DFT results

crystal & symmetry & system & experimental value & functional & remark & result \\
\hline
NbMoCSi & P3m1 & P3m1 order with 57% unlike pairs & - & AM05 & - & DOS within ~0.4 eV of E$_{F}$ 0.588 states/eV per atom \\
L10 FePt & - & under biaxial strain of -4.5% in the (110) plane & FePt (P4/mmm): ordered moment 2.8 μB (for Fe, by neutron diffraction, on a bulk sample) & r²SCAN & not the ground state & DOS within ~0.4 eV of E$_{F}$ 0.626 states/eV per atom; maximum local spin moment 3.190 Bohr magnetons \\
MoNb$_{3}$Se$_{8}$ & Pmm2 & - & - & LDA & doubtful & DOS within ~0.4 eV of E$_{F}$ 0.627 states/eV per atom \\
cubic silicon diphosphide & - & - & - & revTPSS & - & DOS within ~0.4 eV of E$_{F}$ 0.124 states/eV per atom \\
CdMnPI & Cm & +1% biaxial strain in the (001) plane & - & GGA-PBEsol & - & DOS within ~0.4 eV of E$_{F}$ 0.414 states/eV per atom; maximum local spin moment 3.170 Bohr magnetons; strain energy E$_{s}$ 0.581 meV per atom; half-trace of the in-plane stress tensor (compression negative) 0.382 GPa \\
NaCo4Sb12 & Im-3 & - & - & GGA-PBEsol & - & DOS within ~0.4 eV of E$_{F}$ 0.365 states/eV per atom \\
Au6In4SnBi & C2/m & -1.2% biaxial strain in the (010) plane & - & GGA-PBE & - & DOS within ~0.4 eV of E$_{F}$ 0.395 states/eV per atom; half-trace of the in-plane stress tensor (compression negative) -0.965 GPa \\
VNb$_{3}$O$_{8}$ & C222 & - & - & GGA-PBEsol & - & DOS within ~0.4 eV of E$_{F}$ 0.308 states/eV per atom; spin polarization ratio near the Fermi energy -12.50 %; maximum local spin moment 0.753 Bohr magnetons \\
VNb$_{4}$TiN$_{6}$ & Pmm2 & pressure: 8 GPa & - & LDA & - & DOS within ~0.4 eV of E$_{F}$ 0.519 states/eV per atom \\
VNb$_{2}$Ta$_{3}$N$_{6}$ & P3 & under biaxial strain of +2.4% in the (0001) plane & - & LDA & - & DOS within ~0.4 eV of E$_{F}$ 0.166 states/eV per atom \\
AlW$_{2}$Ti$_{2}$C$_{3}$ & P3m1 & under uniaxial strain of -1% in the [0001] direction & - & r²SCAN & - & DOS within ~0.4 eV of E$_{F}$ 0.276 states/eV per atom; strain energy E$_{s}$ 1.297 meV per atom; longitudinal stress in uniaxial tension (+) or compression (−) -3.314 GPa \\
Hf2CN & C2/m & P-3m1 order & - & GGA-PBE & - & DOS within ~0.4 eV of E$_{F}$ 0.297 states/eV per atom; ΔE relative to the C2/m configuration 2.099 meV per atom \\
delta-MoN & P63mc & - & - & r²SCAN & - & DOS within ~0.4 eV of E$_{F}$ 0.365 states/eV per atom; energy per atom referenced to the WC-type structure -106.2 meV per atom \\
Sn$_{3}$AgAu$_{2}$ & R$\bar{3}$c & lattice fixed to that of Au$_{2}$CuSn$_{3}$ & - & GGA-PBE & - & DOS within ~0.4 eV of E$_{F}$ 0.358 states/eV per atom \\
WHf$_{3}$Ge$_{3}$Si$_{5}$ & P2 & - & - & GGA-PBEsol & - & DOS within ~0.4 eV of E$_{F}$ 0.281 states/eV per atom \\
ReNbS$_{2}$Te$_{2}$ & Pmn2$_{1}$ & under biaxial strain of -1.2% in the (001) plane & - & rev-vdW-DF2 & - & DOS within ~0.4 eV of E$_{F}$ 0.368 states/eV per atom; strain energy E$_{s}$ 3.755 meV per atom; half-trace of the in-plane stress tensor (compression negative) -2.253 GPa \\
AuLiSb & P$\bar{4}$3m & - & - & r²SCAN & - & DOS within ~0.4 eV of E$_{F}$ 0.433 states/eV per atom; ΔE relative to the F$\bar{4}$3m configuration 95.98 meV per atom \\
Sn$_{6}$CuAu$_{5}$ & P$\bar{3}$m1 & - & - & GGA-PBEsol & - & DOS within ~0.4 eV of E$_{F}$ 0.333 states/eV per atom \\
Pt$_{2}$FeMn & Pmmm & - & - & GGA-PBEsol & - & DOS within ~0.4 eV of E$_{F}$ 0.654 states/eV per atom; maximum local spin moment 3.402 Bohr magnetons \\
W$_{2}$NbTa & Pm & - & - & GGA-PBE & - & DOS within ~0.4 eV of E$_{F}$ 0.714 states/eV per atom; ΔE relative to the P2/m configuration -1.878 meV per atom \\
Th$_{2}$Sb$_{2}$TeSe & P2$_{1}$/m & pressure: 3 GPa & - & r²SCAN & - & DOS within ~0.4 eV of E$_{F}$ 0.455 states/eV per atom \\
SnSeTe & Pm & - & - & PBE+D3(BJ) & - & DOS within ~0.4 eV of E$_{F}$ 0.413 states/eV per atom \\
Fe3Co4PtPd4 & Pmm2 & -1.5% biaxial strain in the (010) plane & - & vdW-DF2 & - & DOS within ~0.4 eV of E$_{F}$ 0.789 states/eV per atom; spin polarization ratio near the Fermi energy -59.93 %; maximum local spin moment 2.926 Bohr magnetons \\
Ga$_{7}$Cs & R$\bar{3}$m & under uniaxial strain of -1% in the [0001] direction & - & WC & - & DOS within ~0.4 eV of E$_{F}$ 0.190 states/eV per atom \\